compound; space group; system; functional; result; measured
SrGa2Al3TaO11; No. 186; -; r2SCAN; volume 10.4 Å³/atom; -
potassium auride oxide; No. 221; temperature: 900, bands: hse06, carriers: holes, doping: 19; strained cells' stresses (r²SCAN); longitudinal modulus, as AMSET was given it 39 GPa; -
LiBa2AlS4; No. 11; -; r2SCAN; volume 25.0 Å³/atom; -
RuBe3; No. 139; (112) facet; r2SCAN; work function 4.92 eV; -
Bi2Sb; No. 139; (211) facet; r²SCAN+rVV10; work function 4.15 eV; -
LuCuO2; No. 62; -; Boltzmann equation in r²SCAN; "share of the lattice thermal conductivity that is tunnelling between modes at 300 K by the Boltzmann equation in r2SCAN 2.51 %; ratio of the best direction's lattice thermal conductivity to the worst's at 300 K by the Boltzmann equation in r2SCAN 1.83; lattice thermal conductivity in r2SCAN at 300 K in the worst direction 5.40 W/(m K); mean width of the phonons, as a share of their frequency, at 300 K by the Boltzmann equation in r2SCAN 1.44 %; mean lattice thermal conductivity at 300 K by the Boltzmann equation in r2SCAN 7.37 W/(m K)"; -
Ta2Nb4C5N; No. 12; -; r2SCAN; formation energy -0.75 eV/atom; -
Sc4MgPdAu9; No. 79; -; r2SCAN; resistivity at 300 K of a square wire 8 nm wide in r2SCAN 33.0 μΩ cm; -
Cu12Si3S8; No. 225; element: Si; an NMR calculation (GIPAW in r²SCAN-L, calibrated on measured shifts); mean shift of ²⁹Si -175 ppm; -
BaZnClF3; Cmc21; -; r2SCAN; bulk modulus 55 GPa; -
Y5Ir2Pb; No. 140; -; r2SCAN; spin polarisation of the current, negative for the minority spin 0.00 %; -
ordered Zr0.5Ti0.5O2; No. 7; -; HSE06; calculated band gap 4.59 eV; Zr0.5Ti0.5O2 (alloy, Pbcn): band gap 3.65 eV (diffuse reflectance at room temperature)
zinc-blende indium antimonide; No. 216; -; r2SCAN; "shear modulus 23 GPa; Young's modulus 58 GPa"; shear modulus 22.1 GPa (isotropic average of measured elastic constants), Young's modulus 61.9 GPa (zincblende, isotropic polycrystal average)
BeGeAs2; No. 122; bands: hse06, direction: fastest, kelvin: 300, field: 100, length: 50; ensemble Monte Carlo (on r²SCAN's valleys corrected by HSE06); electron mobility along the field by Monte Carlo 660 cm²/(V s); -
Heusler Co2FeGa; -; (210) facet; r2SCAN; work function 4.33 eV; -
beryllium oxide; No. 186; (21-30) facet; r2SCAN; surface energy 1.72 J/m2; -
SrLaZrTaO4N2; No. 7; -; HSE06; volume 13.5 Å³/atom; -
Co2RhTe4; No. 227; -; r2SCAN; magnetic moment 0.00 μB/atom; -
CuGaTi2O6; No. 12; -; r2SCAN; formation energy -2.46 eV/atom; -
ordered Ge0.2Si0.8C; No. 44; -; r2SCAN; calculated band gap 1.69 eV; -
RbKGa2O4; No. 61; -; r²SCAN+rVV10; formation energy -2.06 eV/atom; -
MgMn2F6; R3; -; r²SCAN+U; formation energy -3.18 eV/atom; -
CuBe2AlO4; No. 164; -; PBEsol; "mean linear thermal expansion at 300 K in the full quasi-harmonic approximation by PBEsol 6.2 10⁻⁶/K; share of the positive part of the expansion at 300 K that modes with a negative Grüneisen parameter cancel, by PBEsol 0.00 %"; -
VS3; No. 11; -; r²SCAN+rVV10; formation energy -0.79 eV/atom; -